Computed values

| formula | symmetry | case | theory | result | expt. |
|---|---|---|---|---|---|
| C$_{2}$SiZr | P3m1 | -1.2% strain applied along the [11$\bar{2}$0] axis | PBEsol | VRH Poisson's ratio 0.365; aggregate compressional wave velocity V$_{P}$ 7.189 km/s; shear sound speed (polycrystalline) 3.315 km/s; Debye temperature from elastic constants 471.5 K | - |
| beryllium telluride | F$\bar{4}$3m | under an applied pressure of 2 GPa | PBEsol | VRH Poisson's ratio 0.243; aggregate compressional wave velocity V$_{P}$ 4.847 km/s; shear sound speed (polycrystalline) 2.824 km/s; Debye temperature from elastic constants 335.8 K | - |
| B1 lithium fluoride | - | under an applied pressure of 5 GPa | PBEsol | VRH Poisson's ratio 0.224; aggregate compressional wave velocity V$_{P}$ 7.983 km/s; shear sound speed (polycrystalline) 4.761 km/s; Debye temperature from elastic constants 799.6 K | LiF (Fm-3m) at ambient pressure: Poisson's ratio 0.225, longitudinal speed of sound 7.16 km/s, Debye temperature 732 K (calorimetric, low-temperature specific heat); LiF (rock salt, Fm-3m) at ambient pressure: transverse speed of sound 4.301 km/s (295 K, adiabatic, Hill average from single-crystal constants, ultrasonic pulse) |
| rock salt scandium nitride | Fm$\bar{3}$m | - | PBEsol | VRH Poisson's ratio 0.190; aggregate compressional wave velocity V$_{P}$ 9.950 km/s; shear sound speed (polycrystalline) 6.152 km/s; Debye temperature from elastic constants 904.9 K | Debye temperature 721 K |
| tiemannite (mercury selenide) | - | - | PBEsol | VRH Poisson's ratio 0.374; aggregate compressional wave velocity V$_{P}$ 2.966 km/s; shear sound speed (polycrystalline) 1.332 km/s; Debye temperature from elastic constants 145.6 K | Poisson's ratio 0.361 (isotropic average of measured elastic constants), Debye temperature 151 K |
| B1 strontium selenide | - | - | PBE | VRH Poisson's ratio 0.231; aggregate compressional wave velocity V$_{P}$ 4.182 km/s; shear sound speed (polycrystalline) 2.475 km/s; Debye temperature from elastic constants 259.4 K | - |
| sodium oxide | Fm$\bar{3}$m | - | PET-OMAD-S (machine-learned potential) | VRH Poisson's ratio 0.247; aggregate compressional wave velocity V$_{P}$ 6.061 km/s; shear sound speed (polycrystalline) 3.512 km/s; Debye temperature from elastic constants 479.4 K | - |
| cesium hexafluorogermanate | Fm$\bar{3}$m | - | PBEsol | VRH Poisson's ratio 0.327; aggregate compressional wave velocity V$_{P}$ 2.485 km/s; shear sound speed (polycrystalline) 1.260 km/s; Debye temperature from elastic constants 155.3 K | - |
| C15 LuRh$_{2}$ | Fd$\bar{3}$m | - | PBEsol | VRH Poisson's ratio 0.310; aggregate compressional wave velocity V$_{P}$ 4.803 km/s; shear sound speed (polycrystalline) 2.521 km/s; Debye temperature from elastic constants 328.4 K | - |
| rock salt lithium chloride | - | - | LDA | VRH Poisson's ratio 0.225; aggregate compressional wave velocity V$_{P}$ 5.816 km/s; shear sound speed (polycrystalline) 3.463 km/s; Debye temperature from elastic constants 459.9 K | Poisson's ratio 0.248 (NaCl structure, polycrystal, 298 K, Voigt-Reuss-Hill average of single-crystal constants, from single-crystal elastic constants), longitudinal speed of sound 5.26 km/s (298 K), transverse speed of sound 3.046 km/s (rock salt, 295 K, Hill average of single-crystal constants, ultrasonic pulse), Debye temperature 398 K (300 K, from elastic constants, elastic origin inferred) |
| PtGa | P213 | - | PBEsol | VRH Poisson's ratio 0.359; aggregate compressional wave velocity V$_{P}$ 4.311 km/s; shear sound speed (polycrystalline) 2.024 km/s; Debye temperature from elastic constants 276.7 K | - |
| antiperovskite IK$_{3}$O | - | - | PBEsol | VRH Poisson's ratio 0.224; aggregate compressional wave velocity V$_{P}$ 3.683 km/s; shear sound speed (polycrystalline) 2.196 km/s; Debye temperature from elastic constants 234.9 K | - |
| NaCl-type barium selenide | - | - | PET-OMAD-S (machine-learned potential) | VRH Poisson's ratio 0.276; aggregate compressional wave velocity V$_{P}$ 3.617 km/s; shear sound speed (polycrystalline) 2.012 km/s; Debye temperature from elastic constants 203.3 K | - |
| zinc blende cadmium sulfide | - | - | PBEsol | VRH Poisson's ratio 0.370; aggregate compressional wave velocity V$_{P}$ 4.190 km/s; shear sound speed (polycrystalline) 1.903 km/s; Debye temperature from elastic constants 218.9 K | CdS (P63mc): Poisson's ratio 0.38, transverse speed of sound 1.76 km/s; CdS (wurtzite, P63mc): longitudinal speed of sound 4.24 km/s, Debye temperature 219 K (0 K) |
| cesium auride | Pm$\bar{3}$m | under an applied pressure of 3 GPa | PBEsol | VRH Poisson's ratio 0.343 | - |
| rock salt potassium bromide | - | - | PBEsol | VRH Poisson's ratio 0.276; aggregate compressional wave velocity V$_{P}$ 3.069 km/s; shear sound speed (polycrystalline) 1.706 km/s; Debye temperature from elastic constants 172.6 K | Poisson's ratio 0.3 (rocksalt), longitudinal speed of sound 3.075 km/s (isotropic speed), transverse speed of sound 1.685 km/s (NaCl structure, polycrystal, derived from elastic constants and density, VRH average), Debye temperature 177 K (calorimetric, low-temperature limit) |
| zinc blende aluminum antimonide | - | +3.6% shear, axes [001] and [110] | PBEsol | VRH Poisson's ratio 0.270; aggregate compressional wave velocity V$_{P}$ 4.670 km/s; shear sound speed (polycrystalline) 2.623 km/s; Debye temperature from elastic constants 282.4 K | unstrained AlSb (F-43m): Poisson's ratio 0.26 (polycrystal, 298 K), longitudinal speed of sound 4.85 km/s (298 K), transverse speed of sound 2.84 km/s; unstrained AlSb (zincblende, F-43m): Debye temperature 292 K (300 K) |
| antifluorite Na2S | Fm-3m | - | PBEsol | VRH Poisson's ratio 0.245; aggregate compressional wave velocity V$_{P}$ 5.354 km/s; shear sound speed (polycrystalline) 3.112 km/s; Debye temperature from elastic constants 362.3 K | - |
| cubic cadmium telluride | - | - | PBEsol | VRH Poisson's ratio 0.348; aggregate compressional wave velocity V$_{P}$ 3.215 km/s; shear sound speed (polycrystalline) 1.552 km/s; Debye temperature from elastic constants 160.0 K | Poisson's ratio 0.41 (zincblende), longitudinal speed of sound 3.4 km/s (zincblende, 300 K), transverse speed of sound 1.7 km/s (zincblende, 300 K), Debye temperature 160 K (cubic) |
| half-Heusler lithium zinc nitride | - | - | PBEsol | VRH Poisson's ratio 0.204; aggregate compressional wave velocity V$_{P}$ 7.082 km/s; shear sound speed (polycrystalline) 4.317 km/s; Debye temperature from elastic constants 670.3 K | - |
| sphalerite zinc selenide | - | under an applied pressure of 3 GPa | PBE | VRH Poisson's ratio 0.329; aggregate compressional wave velocity V$_{P}$ 4.487 km/s; shear sound speed (polycrystalline) 2.267 km/s; Debye temperature from elastic constants 268.1 K | ZnSe (F-43m) at ambient pressure: longitudinal speed of sound 4.27 km/s (298 K), transverse speed of sound 2.46 km/s, Debye temperature 278.5 K (from elastic constants, ultrasonic elastic constants at low temperature); ZnSe (sphalerite, F-43m) at ambient pressure: Poisson's ratio 0.28 (CVD material) |
| lithium zinc phosphide | F$\bar{4}$3m | under an applied pressure of 6 GPa | PBEsol | VRH Poisson's ratio 0.228; aggregate compressional wave velocity V$_{P}$ 6.673 km/s; shear sound speed (polycrystalline) 3.959 km/s; Debye temperature from elastic constants 539.6 K | - |
| rock salt scandium arsenide | Fm$\bar{3}$m | - | PBE | VRH Poisson's ratio 0.240; aggregate compressional wave velocity V$_{P}$ 5.727 km/s; shear sound speed (polycrystalline) 3.351 km/s; Debye temperature from elastic constants 403.5 K | - |
| TaNbMo2 | P2/m | - | PBEsol | VRH Poisson's ratio 0.343; aggregate compressional wave velocity V$_{P}$ 5.436 km/s; shear sound speed (polycrystalline) 2.660 km/s; Debye temperature from elastic constants 350.8 K | - |